Computed values

formula & symmetry & system & measured & theory & remark & result \\
\hline
SnMoS4 & P-6m2 & - & - & rev-vdW-DF2 & without LO-TO splitting & highest zone-center phonon frequency 418 cm⁻¹ \\
Sn11Si & Cm & - & - & PET-OMat-S (machine-learned potential) & - & shear modulus (Hill average) 20.33 GPa; Young's modulus (Hill average) 51.35 GPa \\
MnPd2 & Pnma & under uniaxial strain of +1.5% in the [001] direction, other dimensions fixed & - & PBEsol & - & mean distance to the nearest neighbour 2.667 Å; shortest distance from Pd to its first shell of neighbours 2.656 Å; longest distance from Pd to its first shell of neighbours 2.789 Å \\
rock-salt hafnium nitride & Fm-3m & - & shear modulus = 174 GPa (rock salt), Young's modulus = 420 GPa (ceramic, 298 K, stoichiometric, porosity unknown), C11 = 679 GPa (rock salt), C12 = 119 GPa (295 K, neutron scattering) & PBEsol & - & density of states within about 0.2 eV of the Fermi level 0.302 states/eV per atom; mean Fermi velocity 10.99 10⁵ m/s; shear modulus (Hill average) 170.6 GPa; Young's modulus (Hill average) 428.6 GPa; elastic constant C11 654.6 GPa; elastic constant C12 111.8 GPa \\
Fe2Pt3 & R-3m & -0.5% (0001) biaxial strain & - & optB88-vdW & - & density of states within about 0.2 eV of the Fermi level 1.056 states/eV per atom; spin polarisation near the Fermi level -8.27 %; largest spin moment on one atom 2.636 μB \\
trigonal Se & P3221 & - & band gap = 1.85 eV (300 K) & PBE+D3(BJ) & - & computed band gap 0.4 eV \\
Ru4GeSi3 & R3 & - & - & PET-MAD-S 1.6 (machine-learned potential) & - & lowest optical phonon at the zone centre (negative if imaginary) 125.2 cm⁻¹ \\
HgZnSSe & R3m & ε_[0001] = -1.2%, uniaxial & - & LDA & - & energy relative to the unstrained cell 0.782 meV/atom; uniaxial stress, positive in tension -0.912 GPa \\
WC-type tungsten mononitride & - & +2% (0001) biaxial strain, out-of-plane dimension fixed & - & PET-MAD-S 1.6 (machine-learned potential) & - & lowest optical phonon at the zone centre (negative if imaginary) 347.7 cm⁻¹ \\
TiNb2TaC4 & P2/m & ε_[100] = +3%, uniaxial & - & r2SCAN & - & lattice constant a 5.603 Å; lattice constant b 3.125 Å; lattice constant c 5.425 Å; density 8.609 g/cm³; mean distance to the nearest neighbour 2.217 Å; shortest distance from Nb to its first shell of neighbours 2.231 Å \\
Mn6OsPtN2 & P4/mmm & - & - & LAK & doubtful & density of states within about 0.2 eV of the Fermi level 0.439 states/eV per atom; spin polarisation near the Fermi level 30.01 %; largest spin moment on one atom 3.548 μB \\
Al2Se2ClBr & Pmm2 & +1.2% biaxial strain in the (001) plane & - & PBE+D3(BJ) & - & lattice constant a 3.572 Å; lattice constant b 5.234 Å; lattice constant c 7.357 Å; density 3.951 g/cm³; mean distance to the nearest neighbour 2.471 Å; shortest distance from Al to its first shell of neighbours 2.398 Å \\
Hg3Zn3SeTe5 & P3m1 & - & - & PBE & doubtful: it includes the strain energy of another functional's geometry & formation energy -0.3 eV per atom \\
InSe (indium monoselenide) & - & free-standing 2D crystal & - & rSCAN & - & electron affinity 4.4 eV \\
In8Te4Se3S & - & free-standing 2D crystal, biaxial strain ε_∥ = +3% & - & PBE & - & computed band gap 0.9 eV \\
InNiSb2 & P-4m2 & - & - & SevenNet-l3i5 (machine-learned potential) & - & volume 28 Å³ per atom \\